tetragonal LiBSe₂ (I4̄2d, no. 122) by DFT (r2SCAN) => lattice constant a 5.681 Å, cell length c 8.796 Å, crystallographic density Dx 4.111 g/cm³, mean nearest-neighbour distance 2.193 Å, average distance from Se to its 2 nearest neighbors 2.077 Å
cubic Ti-W compound TiW (Pm3̄m, no. 221) by DFT (r2SCAN) => lattice constant a 3.169 Å, crystallographic density Dx 12.09 g/cm³, mean nearest-neighbour distance 2.745 Å, average distance from Ti to its 8 nearest neighbors 2.745 Å
monoclinic Zr₄Pt₄SiGe₃ (Pm, no. 6) by DFT (r2SCAN) => lattice constant a 6.684 Å, b-axis lattice constant 3.966 Å, cell length c 7.670 Å, crystallographic density Dx 11.36 g/cm³, mean nearest-neighbour distance 2.599 Å, conventional unit-cell parameter β 90.31 degrees
rhombohedral Hf₂CSe (R3m, no. 160) by DFT (r2SCAN) => lattice constant a 3.415 Å, cell length c 18.80 Å, crystallographic density Dx 11.76 g/cm³, mean nearest-neighbour distance 2.409 Å, average distance from Se to its 6 nearest neighbors 2.762 Å
CuInBr4 (I-4) by hybrid DFT (HSE06) => lattice constant a 6.165 Å, cell length c 11.10 Å, crystallographic density Dx 3.920 g/cm³, mean nearest-neighbour distance 2.489 Å, average distance from In to its 4 nearest neighbors 2.533 Å
tetragonal LaIrPdSb₂ (lanthanum iridium palladium antimonide) (P4/nmm, no. 129) by DFT (r2SCAN) => lattice constant a 4.635 Å, cell length c 10.43 Å, crystallographic density Dx 10.09 g/cm³, mean nearest-neighbour distance 2.798 Å, average distance from Ir to its 5 nearest neighbors 2.613 Å
monoclinic Ba₄AgAuO₄F₂ (C2/m, no. 12) by hybrid DFT (HSE06) => lattice constant a 18.14 Å, b-axis lattice constant 4.194 Å, cell length c 7.255 Å, crystallographic density Dx 5.804 g/cm³, mean nearest-neighbour distance 2.344 Å, conventional unit-cell parameter β 97.59 degrees
D019 Ti₃Sn by DFT (r2SCAN) => lattice constant a 5.891 Å, cell length c 4.752 Å, crystallographic density Dx 6.099 g/cm³, mean nearest-neighbour distance 2.916 Å, average distance from Ti to its 12 nearest neighbors 2.932 Å [experimental value: a = 5.93, c = 4.77 Å (DO19), density 6 g/cm³]
monoclinic MgZn₃Hg₂S₂Se₄ (Cm, no. 8) by hybrid DFT (HSE06) => lattice constant a 21.41 Å, b-axis lattice constant 4.079 Å, cell length c 6.719 Å, crystallographic density Dx 5.669 g/cm³, mean nearest-neighbour distance 2.462 Å, conventional unit-cell parameter β 90.05 degrees
rock salt NbC by DFT (r2SCAN) => lattice constant a 4.482 Å, crystallographic density Dx 7.741 g/cm³, mean nearest-neighbour distance 2.241 Å, average distance from Nb to its 6 nearest neighbors 2.241 Å [experimental value: a = 4.46 Å (fcc), density 7.82 g/cm³ (cubic, 298 K)]
tetragonal HfNi₂Si₂ (hafnium nickel silicide) (I4/mmm, no. 139) by DFT (r2SCAN) => lattice constant a 3.722 Å, cell length c 9.606 Å, crystallographic density Dx 8.784 g/cm³, mean nearest-neighbour distance 2.370 Å, average distance from Hf to its 16 nearest neighbors 2.955 Å
orthorhombic HgO by r²SCAN+D3(BJ) => lattice constant a 6.687 Å, b-axis lattice constant 5.492 Å, cell length c 3.535 Å, crystallographic density Dx 11.08 g/cm³, mean nearest-neighbour distance 2.057 Å, average distance from Hg to its 2 nearest neighbors 2.060 Å [experimental value: a = 6.612, b = 5.52, c = 3.521 Å (on the paper's own axes), density 11.23 g/cm³ (montroydite, 298 K)]
VTe2 (P-3m1) by rVV10 => lattice constant a 3.759 Å, cell length c 6.552 Å, crystallographic density Dx 6.340 g/cm³, mean nearest-neighbour distance 2.746 Å, average distance from V to its 6 nearest neighbors 2.746 Å [experimental value: a = 3.689, c = 6.405 Å (CdI2 type)]
monoclinic Hf-Mo compound Hf₄Mo (C2/m, no. 12) by DFT (r2SCAN) => lattice constant a 14.09 Å, b-axis lattice constant 4.828 Å, cell length c 3.125 Å, crystallographic density Dx 12.96 g/cm³, mean nearest-neighbour distance 2.765 Å, conventional unit-cell parameter β 102.4 degrees
rhombohedral SnGeSeTe (R3m, no. 160) by hybrid DFT (HSE06) => lattice constant a 4.198 Å, cell length c 21.78 Å, crystallographic density Dx 5.964 g/cm³, mean nearest-neighbour distance 2.831 Å, average distance from Se to its 6 nearest neighbors 2.974 Å
TaRh (P4/mmm) by DFT (r2SCAN) => lattice constant a 2.858 Å, cell length c 3.836 Å, crystallographic density Dx 15.04 g/cm³, mean nearest-neighbour distance 2.786 Å, average distance from Ta to its 12 nearest neighbors 2.810 Å
orthorhombic Mg₄ZnSiAl₄ (Pmma, no. 51), 2/2 superlattice by DFT (PBEsol) (remark: doubtful: the k-mesh, or the interpolation on it, may be too coarse) => lattice constant a 4.380 Å, b-axis lattice constant 2.948 Å, cell length c 27.84 Å
rhombohedral Rb₂KCu₃AsP (R3m, no. 160) by hybrid DFT (HSE06) => lattice constant a 6.034 Å, cell length c 20.37 Å, crystallographic density Dx 3.930 g/cm³, mean nearest-neighbour distance 2.746 Å, average distance from Rb to its 14 nearest neighbors 3.597 Å
orthorhombic Ti₂ZnN (titanium zinc nitride) (Cmcm, no. 63) by DFT (r2SCAN) => lattice constant a 2.998 Å, b-axis lattice constant 16.25 Å, cell length c 4.150 Å, crystallographic density Dx 5.755 g/cm³, mean nearest-neighbour distance 2.169 Å, average distance from N to its 6 nearest neighbors 2.080 Å
Po₂Bi₂S, sheet, two monolayers in the same orientation, polonium above sulfur by HSE06+D3 => lattice constant a 4.292 Å, mean nearest-neighbour distance 3.040 Å, separation of the outermost nuclei along the surface normal 17.29 Å, center-to-center interlayer distance 10.19 Å
Sn6TeSe (Pmm2), 2 + 2 superlattice by DFT (PBEsol) (remark: doubtful: differences from other cells or methods may come from unequal k-meshes, smearings or other settings) => lattice constant a 4.326 Å, b-axis lattice constant 6.033 Å
tetragonal HfSb₂ (hafnium antimonide) (P4/nmm, no. 129) by DFT (r2SCAN) => lattice constant a 4.118 Å, cell length c 8.569 Å, crystallographic density Dx 9.645 g/cm³, mean nearest-neighbour distance 2.974 Å, average distance from Sb to its 5 nearest neighbors 3.005 Å
Mo3MnIn2C2 (P3m1) by DFT (PBEsol) => lattice constant a 3.066 Å, cell length c 13.54 Å, crystallographic density Dx 8.982 g/cm³, mean nearest-neighbour distance 2.265 Å, average distance from In to its 12 nearest neighbors 2.989 Å
Mg2RuCu (P4/mmm) by DFT (r2SCAN) => lattice constant a 4.164 Å, cell length c 3.422 Å, crystallographic density Dx 5.967 g/cm³, mean nearest-neighbour distance 2.695 Å, average distance from Cu to its 12 nearest neighbors 2.778 Å
rhombohedral Ni₃C by DFT (r2SCAN) => lattice constant a 4.557 Å, cell length c 12.84 Å, crystallographic density Dx 8.116 g/cm³, mean nearest-neighbour distance 1.871 Å, average distance from Ni to its 2 nearest neighbors 1.871 Å [experimental value: a = 4.553, c = 12.92 Å (rhombohedral, hexagonal axes); Ni3C (trigonal, R-3c): density 7.957 g/cm³]
monoclinic ZrCl₂Br₂ (P2/c, no. 13) by HSE06+D3 => lattice constant a 6.527 Å, cell length c 6.285 Å, crystallographic density Dx 3.292 g/cm³, mean nearest-neighbour distance 2.479 Å, conventional unit-cell parameter β 104.1 degrees, average distance from Zr to its 6 nearest neighbors 2.544 Å
orthorhombic TiCoSi (titanium cobalt silicide) (Pnma, no. 62) by DFT (r2SCAN) => lattice constant a 6.095 Å, b-axis lattice constant 3.692 Å, cell length c 6.820 Å, crystallographic density Dx 5.837 g/cm³, mean nearest-neighbour distance 2.379 Å, average distance from Si to its 9 nearest neighbors 2.467 Å [experimental value: a = 6.1 Å (powder, Guinier X-ray diffraction, on the paper's own axes)]
rhombohedral Co-Fe compound Co₄Fe (R3̄m, no. 166) by DFT (PBEsol) => lattice constant a 2.462 Å, cell length c 30.22 Å, crystallographic density Dx 9.157 g/cm³, mean nearest-neighbour distance 2.444 Å, average distance from Fe to its 12 nearest neighbors 2.478 Å
tetragonal Zr-Rh-Fe compound Zr₄RhFe (I422, no. 97) by DFT (r2SCAN) => lattice constant a 6.360 Å, cell length c 5.759 Å, crystallographic density Dx 7.465 g/cm³, mean nearest-neighbour distance 2.750 Å, average distance from Fe to its 10 nearest neighbors 2.776 Å
tetragonal Mo-Rh-Co compound Mo₂RhCo (I4/mmm, no. 139) by DFT (r2SCAN) => lattice constant a 3.776 Å, cell length c 7.644 Å, crystallographic density Dx 10.78 g/cm³, mean nearest-neighbour distance 2.670 Å, average distance from Rh to its 12 nearest neighbors 2.681 Å
NaCuMnTe2 (P3m1) by hybrid DFT (HSE06) => lattice constant a 4.436 Å, cell length c 7.737 Å, crystallographic density Dx 4.996 g/cm³, mean nearest-neighbour distance 2.795 Å, average distance from Te to its 4 nearest neighbors 2.743 Å
tetragonal La-Zr-Pd compound LaZr₂Pd₂ (I4/mmm, no. 139) by DFT (PBEsol) => lattice constant a 4.648 Å, cell length c 10.56 Å, crystallographic density Dx 7.772 g/cm³, mean nearest-neighbour distance 2.826 Å, average distance from La to its 18 nearest neighbors 3.578 Å